ScAuOSe (P21), neutral O vacancy (site 1 of 2), 32-atom cell by hybrid DFT (HSE06) (remark: doubtful) -> calculated widest gap near the Fermi level 1.163 eV
Li2AcBS4 (I-42m), Ba substituting for Ac, 1 in 4 by hybrid DFT (HSE06) -> calculated widest gap near the Fermi level 2.969 eV, calculated gap between filled and empty levels 0.000 eV
Al₂Fe₃W₂ (R3m, no. 160), Zn_Fe (site 1 of 3), 1 of 12 replaced by hybrid DFT (HSE06) -> calculated widest gap near the Fermi level 0.381 eV, calculated gap between filled and empty levels 0.000 eV
NbTaLa₂O₈ (P2, no. 3), Lu_La (site 1 of 2), 1 of 4 replaced by DFT (PBEsol) -> calculated widest gap near the Fermi level 3.479 eV, calculated gap between filled and empty levels 3.479 eV
Bi₂O₂Se (bismuth oxyselenide) (I4/mmm, no. 139), Pd_Bi, 1 of 10 replaced by BLYP -> calculated widest gap near the Fermi level 1.079 eV, calculated gap between filled and empty levels 0.000 eV
RbCaCl₃ (rubidium calcium trichloride) (R3c, no. 161), neutral Rb_Ca, 40-atom host supercell by DFT (PBEsol) -> calculated widest gap near the Fermi level 5.100 eV, calculated gap between filled and empty levels 0.000 eV
Zn₃Hg₃Se₄Te₂ (Cm, no. 8), neutral Znᵢ, 36-atom host supercell by DFT (r2SCAN) -> calculated widest gap near the Fermi level 0.222 eV, calculated gap between filled and empty levels 0.222 eV
K2NaNbO4 (I-4), rubidium incorporated on the potassium sublattice (site 2 of 2), 1 out of 10 by hybrid DFT (HSE06) -> calculated widest gap near the Fermi level 5.667 eV, calculated gap between filled and empty levels 5.667 eV
GaS (gallium monosulfide) (R3̄m, no. 166) by MN12-SX -> calculated widest gap near the Fermi level 2.513 eV, calculated gap between filled and empty levels 2.513 eV; vs measured: GaS (3-layer polytype, R-3m): band gap = 2.55 eV (film, room-temperature photoluminescence)
trigonal lanthanum(III) fluoride, Cl_F (next to 6 F and 3 La), 1 of 54 replaced by hybrid DFT (HSE06) -> calculated widest gap near the Fermi level 8.607 eV, calculated gap between filled and empty levels 8.607 eV; vs measured: undoped LaF3 (P-3c1): band gap = 10.0 eV (approximate value)
BeP2 (C2/c) by evGW@r2SCAN -> calculated widest gap near the Fermi level 1.697 eV, calculated gap between filled and empty levels 1.697 eV
In₈As₇Sb (P4̄m2, no. 115), Ti_In (next to 3 As and 1 Sb), 1 of 16 replaced by hybrid DFT (HSE06) (remark: doubtful) -> calculated widest gap near the Fermi level 0.568 eV
KPO2H2 (C2/c), Si substituting for P, 1 in 4 by HISS -> calculated widest gap near the Fermi level 5.481 eV, calculated gap between filled and empty levels 1.873 eV, net spin moment of the cell 1 μB, largest spin moment on one atom 0.207 μB
Sr3MnN3 (Cmcm) by hybrid DFT (HSE06) -> calculated widest gap near the Fermi level 1.388 eV, calculated gap between filled and empty levels 1.388 eV, largest spin moment on one atom 1.883 μB
sulvanite-type copper tantalum telluride, Se_Te, 1 of 16 replaced by hybrid DFT (HSE06) -> calculated widest gap near the Fermi level 1.739 eV, calculated gap between filled and empty levels 1.739 eV
AlGa₂B₂P₅ (Cm, no. 8), Sn_Ga (site 2 of 2), 1 of 10 replaced by hybrid DFT (HSE06) -> calculated widest gap near the Fermi level 1.307 eV, calculated gap between filled and empty levels 0.000 eV
TiZrHf₂O₈ (P4̄2m, no. 111), neutral Hfᵢ, 24-atom host supercell by DD-r2SCANH -> calculated widest gap near the Fermi level 3.221 eV, calculated gap between filled and empty levels 1.535 eV
RbICl6 (C2/m), F substituting for Cl (site 1 of 2), 1 in 24 by DSH (remark: doubtful: the cells may differ in a second way, such as a distortion that only some of them made, so their differences needn't come from the stated change) -> calculated widest gap near the Fermi level 3.429 eV, calculated gap between filled and empty levels 3.429 eV
ZnYGeN₃ (Cc, no. 9), neutral V_Zn, 36-atom host supercell by SCAN+rVV10 -> calculated widest gap near the Fermi level 1.550 eV, calculated gap between filled and empty levels 0.698 eV
B1 lead monotelluride, P_Pb, 1 of 16 replaced by r2SCAN+rVV10 -> calculated widest gap near the Fermi level 0.909 eV, calculated gap between filled and empty levels 0.000 eV; vs measured: undoped PbTe (cubic, Fm-3m): band gap = 0.31 eV (298 K)
SrAgBiSe3 (P21/m), Hf substituting for Bi, 1 in 4 by hybrid DFT (HSE06) (remark: doubtful: the moment doesn't fit the electron count, so bands are partly filled on this k-mesh) -> calculated widest gap near the Fermi level 1.611 eV, calculated gap between filled and empty levels 0.000 eV, net spin moment of the cell 0.750 μB, largest spin moment on one atom 0.253 μB
Al3P2As (P3m1), Se substituting for As, 1 in 4 by revTPSS -> calculated widest gap near the Fermi level 1.386 eV, calculated gap between filled and empty levels 0.000 eV
BiScBa₂O₆ (Fm3̄m, no. 225), neutral Oᵢ, 30-atom host supercell by AM05 -> calculated widest gap near the Fermi level 1.923 eV, calculated gap between filled and empty levels 1.923 eV
Zn₃HgTe₄ (R3m, no. 160) by HISS -> calculated widest gap near the Fermi level 1.614 eV, calculated gap between filled and empty levels 1.614 eV